ZrBr [R-3m, #166]
functional: PBE+D3(BJ)
computed band gap: 0.00 eV

In3GaN4 [P-43m, #215]
functional: PBE
computed band gap: 0.00 eV

YAlO3 [R-3c], (11-20) surface, 7.9 Å film
functional: LDA
computed band gap: 3.98 eV

ZrGe2SiO8 [Pm, #6]
functional: PBEsol
computed band gap: 1.53 eV

Al2PSb [R3m, #160]
functional: HSE03
computed band gap: 0.93 eV

CsCl-type RbI
functional: HSE06
computed band gap: 4.61 eV
experiment: RbI (rocksalt, Fm-3m): band gap 6.1 eV

GaAlAs2 [Cm, #8]
functional: HSE06@PBE
computed band gap: 1.89 eV

orthorhombic NiGe [Pnma], (100) surface, 8.1 Å film
functional: PBEsol
computed band gap: 0.00 eV

TiZr2SnS8 [C2/m, #12]
functional: HSEsol
computed band gap: 0.17 eV

Mg2Cu [Fddd, #70], (0 1 0) facet, 4.5 Å thick film
functional: PBEsol
computed band gap: 0.00 eV
experiment: bulk Mg2Cu (Fddd): band gap 0 eV (metallic, no gap)

TiGeSi [Fdd2, #43], (0 1 0) facet, 4.3 Å thick film
functional: WC
computed band gap: 0.00 eV

MgZnO2 [P4/mmm]
functional: GW (G₀W₀@PBE)
computed band gap: 3.51 eV
experiment: MgZnO2 (alloy, P63mc): band gap 4.5 eV (film)

Pb3Sn2SeTe4 [I4mm, #107], (1 0 0) facet, 8.9 Å thick film
functional: PBE
computed band gap: 0.45 eV

WMoS2Te2 [Cm, #8]
functional: r2SCAN
computed band gap: 0.66 eV

AlIn3Sb3N [R3m, #160]
functional: HSE06
computed band gap: 0.00 eV

V2MnFe [P4/mmm, #123], (1 1 0) facet, 4.0 Å thick film
functional: r2SCAN
remark: doubtful
computed band gap: 0.00 eV